First-principles data

| Crystal | Space group | Case | Method | Remark | Average volume per atom [A^3/atom] | experiment |
|---|---|---|---|---|---|---|
| trilithium hexahydroaluminate | R-3, rhombohedral | - | MS2 | - | 9 | volume = 8.94 Å³/atom (diffraction) |
| rhombohedral BiFeO3 | R3c | - | PBEsol+U | - | 12 | volume = 12.40 Å³/atom (10 K, diffraction) |
| iridium(IV) selenide | P-3m1, trigonal | - | rev-vdW-DF2 | - | 20 | IrSe2 (Pnma): volume = 19.35 Å³/atom (diffraction) |
| Pb3CGe2 | P3m1, trigonal | - | PW91 | - | 29 | - |
| K2ZrWO6 | P4/mmm | at 3 GPa | PBE | - | 13 | - |
| WMoCo2Al4 | Pmm2, orthorhombic | -1% biaxial strain in the (001) plane | PBE | not the ground state | 14 | - |
| Pb2SSe | Imma, orthorhombic | - | MACE-MPA-0 (machine-learned potential) | - | 29 | - |
| alpha-cristobalite germanium(IV) oxide | P41212, tetragonal | - | PBEsol+D3(BJ) | - | 14 | GeO2 (P42/mnm): volume = 9.26 Å³/atom (diffraction) |
| Cd2ZnS2Se | P3m1, trigonal | +3.6% uniaxial strain along [11-20] | PBE | - | 26 | - |
| Al4PSb3 | Pmm2, orthorhombic | - | PBE | - | 28 | - |
| zirconium(III) nitride | P63/mmc, hexagonal | - | LDA | - | 12 | ZrN (Fm-3m): volume = 11.99 Å³/atom (diffraction) |
| HfWN2 | P-6m2, hexagonal | P-6m2 order with 62% unlike pairs | PBE | - | 11 | - |